Computed values

Compound; Symmetry; System; Functional; Remark; Result; experimental value
orthorhombic Li2GeO3; Cmc2_1; (001)-plane biaxial strain: -1.6%; DFT-PBEsol; -; atomic volume 10.4 Å³ per atom; unstrained Li2GeO3 (Cmc21): volume = 10.66 Å³/atom (diffraction)
Lu4Ni13B4; Cmmm; -; DFT-PBE; -; "unit-cell edge length a 11.82 Å; length of lattice vector b 12.07 Å; lattice parameter c 3.838 Å"; -
monoclinic Ta5WN6; Cm; -; DFT (r2SCAN); -; near-Fermi-level density of states (DOS, window half-width ≈ 0.4 eV) 0.237 states/eV per atom; -
tetragonal ordered CdS0.5Se0.5; P-4m2; (001)-plane biaxial strain: +3%; PET-OMat-S (machine-learned potential); -; atomic volume 28.4 Å³ per atom; -
GaN; -; (0001)-plane biaxial strain: -0.75%; HSE06@PBE; -; calculated minimum direct band gap 3.260 eV; unstrained GaN (hexagonal, P63mc): band gap = 3.5 eV (0 K)
CdHgZn2Se4; P3m1; -; DFT (LDA); doubtful: the gap is so narrow that the bands may be crossed or inverted; calculated minimum direct band gap 0.098 eV; -
hexagonal NaYPd10; P6/mmm; uniaxial strain ∥ [0001]: +1.6%; DFT-PBEsol; -; "unit-cell edge length a 5.187 Å; lattice parameter c 8.925 Å; density ρ 9.390 g/cm3; mean nearest-neighbour distance 2.692 Å; minimum first-shell distance around Na 2.995 Å; first-shell Na bond distance (max.) 2.995 Å"; -
KGaGeO4; P63; -; DFT (LDA); -; calculated minimum direct band gap 3.278 eV; -
monoclinic NaLi2F3; P2/m; -; DFT-PBEsol; -; atomic volume 9.6 Å³ per atom; -
orthorhombic IrPtGe2; Pmc2_1; (010)-plane biaxial strain: -3.6%; MACE-MPA-0 (machine-learned potential); -; "strain energy 36.32 meV atom⁻¹; mean biaxial stress (tension positive) -10.28 GPa"; -
T2-V5B2Si; -; uniaxial strain ∥ [001]: +2%; DFT (r2SCAN); -; atomic volume 11.2 Å³ per atom; unstrained V5B2Si (I4/mcm): volume = 11.38 Å³/atom (diffraction)
MgZn4O5; R3m; +3% biaxial strain in the (0001) plane; DFT-PBE; -; m_e* 0.16 m_e; -
D023 Pd3Tl; -; (110)-plane biaxial strain: +0.5%; DFT-PBEsol; -; relative change in the (110) interplanar spacing -0.581 %; -
tetragonal Cu2TlSe2; I4/mmm; -; DFT (r2SCAN); -; near-Fermi-level density of states (DOS, window half-width ≈ 0.2 eV) 0.451 states/eV per atom; -
tetragonal MnCo3PtNi3; P-4m2; -; MACE-MPA-0 (machine-learned potential); -; "C44 134.9 GPa; Voigt-Reuss-Hill Poisson ratio ν_VRH 0.268; longitudinal acoustic velocity (polycrystalline average) 5.493 km s⁻¹; isotropic aggregate V_S 3.094 km s⁻¹; Debye temperature Θ_D from the average sound velocity 450.1 K"; -
hexagonal TlGaSeTe; P-6m2; -; PET-MAD-S 1.6+D3(BJ) (machine-learned potential); -; atomic volume 30.5 Å³ per atom; -